Computed values

We ran HSE12s on Ba2AuSb (P4/mmm) and found that its electronic DOS in a window of about ±0.4 eV centered on the Fermi energy is 0.275 states/eV per atom.
In experiments on undoped Bi2Se2Te (alloy, R-3m), the band gap is 0.25 eV (ARPES at 10-80 K). We ran OFR2 on Ta(Bi) in tetradymite-type Bi2Se2Te (1 out of 14) and found that its calculated largest gap near EF is 1.086 eV and its calculated E_gap (HOMO-LUMO) is 0.000 eV.
We ran r2SCAN on CdHgS2 (#123) and found that its volume per atom is 21 Å3/atom.
When Cr(Sn) in stannite Cu2HgSnTe4 (1 out of 4) is calculated with HSE06 (remark: doubtful: the moment doesn't fit the electron count, so bands are partly filled on this k-mesh), the calculated E_gap (HOMO-LUMO) is 0.000 eV, the net spin magnetic moment per cell is 2.25 μB and the max. atomic spin moment ms is 3.510 μB.
We ran vdW-DF-cx on CuZnCr4S8 (#119) and found that its electronic DOS in a window of about ±0.4 eV centered on the Fermi energy is 0.332 states/eV per atom, its degree of spin polarisation around EF is 84.38 % and its max. atomic spin moment ms is 2.772 μB.
When P(Ge) (site 4 of 4) in Si5CGe4 (#1) (1 out of 12) is calculated with GFN1-xTB (tight binding) (remark: doubtful: the cells may differ in a second way, such as a distortion that only some of them made, so their differences needn't come from the stated change), the electronic DOS in a window of about ±0.4 eV centered on the Fermi energy is 0.130 states/eV per atom.
We ran r2SCAN+D3(BJ) on Nb(W) (next to 6 Se) in W3MoS2Se6 (#8) (1 out of 6) and found that its a-axis length is 6.565 Å, its cell length b is 25.68 Å, its cell parameter along the c axis is 3.286 Å, its average distance from the impurity site to the 6 nearest atoms is 2.552 Å and its relative variation of the volume per atom is 0.455 %.
We ran r2SCAN on Ag substituting for Pd (site 2 of 2) in NaPd3Ge2 (Imma) (1 in 18) and found that its a-axis length is 7.319 Å, its cell length b is 10.04 Å, its cell parameter along the c axis is 5.800 Å, its average distance from the impurity site to the 4 nearest atoms is 2.616 Å and its relative variation of the volume per atom is 0.676 %.